DFT results

* cubic V<sub>2</sub>WFe [Fm-3m], (110) surface plane, film 4.2 angstroms in thickness: MACE-MPA-0 (machine-learned potential) specific surface energy 2.59 J/m2
* monoclinic InAl<sub>7</sub>N<sub>8</sub> [Cm], neutral Va<sub>Al</sub> (site 4 of 5), pure-element reservoirs, 32-atom supercell: r²SCAN formation energy E<sub>f</sub> 9.28 eV
* HfRuSb [F-43m]: r²SCAN density of states within about 0.4 eV of the Fermi energy 1.000 states/eV per atom
* tetragonal SrHfPd<sub>2</sub> [P4/mmm], (110) surface plane, film 7.2 angstroms in thickness: r²SCAN density of states within about 0.2 eV of the Fermi energy 0.567 states/eV per atom
* La3AuAl3Si2 [P-62m], (10-10) surface, 18.7 Å film: r²SCAN specific surface energy 0.91 J/m2
* rhombohedral LiOsF<sub>6</sub> [R-3], (10-10) surface plane, film 4.6 angstroms in thickness: HISS (remark: doubtful: it includes the strain energy of another functional's geometry) specific surface energy 0.17 J/m2
* orthorhombic MgYGaS<sub>4</sub> [Imma]: vdW-DF2 E<sub>onset</sub> (α = 10 μm⁻¹) 2.780 eV, reflectivity at 589 nm 23.64 %, refractive index n (λ = 589 nm) 2.889, imaginary part of the refractive index at 589 nm 0.096, refractive index n (λ = 193 nm) 2.436, imaginary part of the refractive index at 193 nm 1.760
* orthorhombic NiCu [Pnma], (100) surface plane, film 7.0 angstroms in thickness: HSEsol density of states within about 0.2 eV of the Fermi energy 0.240 states/eV per atom, spin polarization ratio near the Fermi energy 0.51 %, largest on-site spin moment 0.973 μ_B
* Ga3AlBAs5 [Cm], (010) surface, 3.9 Å film: HSE06 calculated lowest direct band-gap energy E<sub>dir</sub> 2.436 eV
* La2YSb2 [P4/mbm], (100) surface, 12.5 Å film: GGA-PBEsol E<sub>vac</sub> − E<sub>F</sub> 3.27 eV
* Hf2Ni4ZnGa [P-3m1]: PET-OMat-S (machine-learned potential) volume per atom 14.4 Å3/atom
* Zr4Nb2C3N3 [C2/m], Bi substituting for Zr, 1 in 12: r²SCAN lattice constant a 5.677 angstrom, cell parameter along the b axis 9.751 angstrom, lattice parameter c 5.656 angstrom, ⟨d⟩ from the doped site to its 6 NNs 2.405 angstrom, change in average atomic volume 1.845 %
* tetragonal Rb<sub>2</sub>CrH<sub>5</sub> [P4/mmm], Co<sub>Cr</sub>, 1 in every 4 substituted: r2SCAN+rVV10 (remark: not the ground state) substitution energy 0.30 eV
* TaSe3 [P21/m], sheet, 2 layers: rev-vdW-DF2 density of states within about 0.2 eV of the Fermi energy 0.134 states/eV per atom
* NpB12 [Fm-3m], (001) surface, 7.4 Å film: GGA-PBEsol calculated energy band gap 0.00 eV
* ScIr2In [P4/mmm], neutral In vacancy, 32-atom cell, from the pure elements: MACE-MPA-0 (machine-learned potential) formation energy E<sub>f</sub> 2.91 eV
* tetragonal Zr<sub>4</sub>SiGeAs<sub>2</sub>Te<sub>4</sub> [I-42m]: rev-vdW-DF2 formation energy from the elements -0.85 eV atom⁻¹
* monoclinic Pd<sub>3</sub>AgZn [C2/m]: GGA-PBEsol incompressibility 167 GPa
* cubic KTaO<sub>3</sub> [Pm-3m], Y<sub>Ta</sub>, 1 in every 7 substituted: HSE06 (remark: doubtful: it includes the strain energy of another functional's geometry) substitution energy 4.88 eV
* monoclinic SiGe<sub>2</sub>N<sub>4</sub> [P2<sub>1</sub>/m], Ga<sub>Ge</sub> (site 2 of 2), 1 in every 8 substituted: LDA (remark: doubtful: the moment doesn't fit the electron count, so bands are partly filled on this k-mesh) net spin magnetic moment per cell 0.852 μ_B, largest on-site spin moment 0.088 μ_B
* monoclinic BiSeI [P2<sub>1</sub>/m]: LDA (remark: doubtful: it includes the strain energy of another functional's geometry) formation energy from the elements -0.55 eV atom⁻¹ [measured: BiSeI (Pnma): formation enthalpy -103 kJ/mol (at 298 K, by electromotive force measurements)]
* rhombohedral Mg<sub>2</sub>PbMnO<sub>6</sub> [R3], neutral Va<sub>O</sub> (site 2 of 2), pure-element reservoirs, 40-atom supercell: GGA-PBEsol formation energy E<sub>f</sub> 1.91 eV
* trigonal Na<sub>2</sub>CdSTe [P3m1], Hg<sub>Cd</sub>, 1 in every 9 substituted: HSE06 calculated largest energy gap near the Fermi level 2.037 eV, calculated ε(lowest unoccupied) − ε(highest occupied) 2.037 eV
* rhombohedral Ba<sub>8</sub>Sr<sub>6</sub>Ir [R-3], K<sub>Ba</sub> (12-fold site), 1 in every 16 substituted: OFR2 density of states within about 0.4 eV of the Fermi energy 1.308 states/eV per atom